First-principles data

When Ba$_2$RhIrN$_2$ [P4$_2$/mnm] is calculated with r²SCAN+rVV10, the volume is 20.4 Å^3/atom.
When alpha-RbAlF4 [P4/mbm] is calculated with hybrid DFT (HSE06), the volume is 14.1 Å^3/atom. Experiment gives it a volume of 13.84 Å³/atom (diffraction).
We ran r²SCAN+rVV10 on Cs$_2$AcBr$_5$ [C2/c] and found that its volume is 41.6 Å^3/atom.
We ran DFT (r2SCAN) on ordered Hf$_{0.5}$Ti$_{0.5}$Ni [Fm$\bar{3}$m] and found that its volume is 14.6 Å^3/atom.
When Ba$_2$PdO$_3$ [Immm] is calculated with DFT (r2SCAN), the volume is 17.5 Å^3/atom. Experimentally, it has a volume of 17.39 Å³/atom (diffraction).
When FeAl$_2$Cl$_8$ [C2/m] is calculated with r²SCAN+rVV10, the volume is 25.1 Å^3/atom.
We ran DFT-PBE on AlCrO$_2$(OH)$_2$ [Pmc2$_1$] and found that its volume is 7.9 Å^3/atom.
When Ba$_2$ThP$_2$ [R$\bar{3}$m] is calculated with r²SCAN+rVV10, the volume is 36.7 Å^3/atom.